Computed values

## KNaSe (Pnma, No. 62)
r²SCAN+rVV10 results
volume: 27.3 Å³/atom
experiment: volume 28.00 Å³/atom (diffraction)

## Cu2WO4 (P-1, No. 2)
r2SCAN results
volume: 12.5 Å³/atom
experiment: Cu2WO4 (P1): volume 12.58 Å³/atom (diffraction)